{"compound": "VFe2Si", "space_group": "Fm-3m", "method": "PET-OMat-S (machine-learned potential)", "C11 [GPa]": 216.5, "C12 [GPa]": 249.2, "C44 [GPa]": 109.0}
{"compound": "CoNi2Cu", "space_group": "R3m", "method": "r2SCAN+rVV10", "remark": "doubtful: it includes the strain energy of another functional's geometry", "ΔHf [eV atom⁻¹]": 0.05}
{"compound": "AlFeCe2O6", "space_group": "P4/mmm", "method": "DFT (PBE)", "near-Fermi-level density of states (DOS, window half-width ≈ 0.2 eV) [states/eV per atom]": 1.669, "spin polarization P close to the Fermi level [%]": 68.98, "maximum local spin moment [μ_B]": 1.818}
{"compound": "NiLiP2O7", "space_group": "C2", "method": "HSEsol", "maximum local spin moment [μ_B]": 0.931}
{"compound": "2H beta-gallium selenide", "system": "biaxially strained by +2.4% in the (0001) plane", "method": "DFT-LDA", "V/N [Å3/atom]": 24.4, "observed": "unstrained GaSe (P63/mmc): volume 24.24 Å³/atom (diffraction)"}
{"compound": "BN", "space_group": "F-43m", "system": "+1.5% biaxial strain in the (111) plane", "method": "r2SCAN meta-GGA", "elastic strain energy [meV/atom]": 8.167, "mean in-plane stress σ∥ (positive = tensile) [GPa]": 15.08}
{"compound": "Zn6SSe4Te", "space_group": "P3m1", "method": "AM05", "calculated E_gap [eV]": 0.38}
{"compound": "NbFeSn2O6", "space_group": "Pmm2", "system": "[010] axis strained uniaxially by -1.6%", "method": "rev-vdW-DF2", "maximum local spin moment [μ_B]": 3.875, "elastic strain energy [meV/atom]": 1.201, "uniaxial stress σ (positive in tension) [GPa]": -1.700}
{"compound": "L10 iron platinum", "space_group": "P4/mmm", "system": "biaxially strained by -0.5% in the (001) plane", "method": "DFT-LDA", "out-of-plane strain normal to (001) [%]": 0.501}
{"compound": "WS2 (tungsten disulfide)", "space_group": "P6_3/mmc", "system": "[11-20] axis strained uniaxially by +2%", "method": "r2SCAN meta-GGA", "calculated smallest valence-to-conduction band gap at the same k-point [eV]": 1.845, "observed": "unstrained WS2 (P63/mmc): smallest direct gap 2.0 eV (300 K, A exciton transition energy, exciton binding not added)"}
{"compound": "α-copper indium diselenide", "method": "PET-OMat-S (machine-learned potential)", "V/N [Å3/atom]": 25.4, "observed": "volume 24.24 Å³/atom (diffraction)"}
{"compound": "ordered AlAs0.5Sb0.5", "space_group": "R3m", "system": "+1.5% biaxial strain in (0001), no Poisson relaxation", "method": "r2SCAN meta-GGA", "elastic strain energy [meV/atom]": 5.480, "mean in-plane stress σ∥ (positive = tensile) [GPa]": 2.199}